First-principles data

DFT-r2SCAN run on Y4S4TeSe (C2/m) finished: theoretical band gap = 2.2 eV
DFT-r2SCAN run on orthorhombic Cu1 Ni3 (Fmmm) finished: theoretical band gap = 0.0 eV
DFT-PBEsol run on rhombohedral Al4 As3 P1 (R3m), at p = 4 GPa (remark: without LO-TO splitting) finished: highest zone-center phonon = 455 cm-1
optB88-vdW run on tetragonal Al1 Ga2 In1 Sb4 (P-42m) finished: lowest optical phonon at the zone centre (negative if imaginary) = 29.70 cm⁻¹
PET-OMat-S (machine-learned potential) run on tetragonal Sb2 Te3 (I41md) finished: volume = 38 Å³/atom [expt.: Sb2 Te3 (R-3m): volume = 31.97 Å³/atom (302 K, diffraction)]
B1WC run on tetragonal Br6 Hf1 Rb2 (I4/m) finished: theoretical smallest direct gap = 4.332 eV
DFT-r2SCAN run on tetragonal Cd1 Hg2 Mg1 Se4 (I-42m) finished: volume = 29 Å³/atom
DFT-r2SCAN run on cubic Ba1 Ni1 O6 Rh1 Sr1 (F-43m) finished: magnetic moment = 0.5 μB/atom
PET-OMat-S (machine-learned potential) run on Ti2CuSn (P4/mmm) finished: shear modulus (Hill average) = 49.30 GPa, Young's modulus (Hill average) = 128.8 GPa, elastic constant C11 = 145.1 GPa, elastic constant C12 = 83.28 GPa, elastic constant C13 = 93.68 GPa, elastic constant C33 = 169.5 GPa
MS0 run on tetragonal Ge4 Ni2 Ti1 Zr1 (P4mm), at p = 20 GPa finished: density of states within about 0.2 eV of the Fermi level = 0.600 states/eV per atom
MACE-MPA-0 (machine-learned potential) run on tetragonal Ba1 Ga3 Pd1 (I4mm) finished: bulk modulus = 48 GPa
PET-OMat-S (machine-learned potential) run on orthorhombic Nb1 Pd2 (Immm) (remark: without LO-TO splitting) finished: highest zone-center phonon = 186 cm-1
PET-OMAD-S (machine-learned potential) run on trigonal Al5 As4 In1 Sb2 (P3m1) finished: shear modulus (Hill average) = 28.19 GPa, Young's modulus (Hill average) = 72.76 GPa, elastic constant C11 = 93.89 GPa, elastic constant C12 = 42.42 GPa, elastic constant C13 = 32.21 GPa, elastic constant C33 = 120.7 GPa
DFT-HSE06 run on CaB2SiO6 (R-3) finished: theoretical smallest direct gap = 7.928 eV
DFT-r2SCAN run on tetragonal Ga2 Ir1 La1 Ru1 (I-4m2) finished: density of states within about 0.2 eV of the Fermi level = 0.356 states/eV per atom, Drude plasma energy (mean over directions) = 2.329 eV, Drude plasma energy (in the basal plane) = 2.426 eV, Drude plasma energy (along c) = 2.121 eV, resistivity times mean free path, ρλ (mean over directions) = 33.26 10⁻¹⁶ Ω m², resistivity times mean free path, ρλ (in the basal plane) = 33.52 10⁻¹⁶ Ω m²
N12 run on rutile VO2 (P42/mnm) finished: magnetic moment = 0.3 μB/atom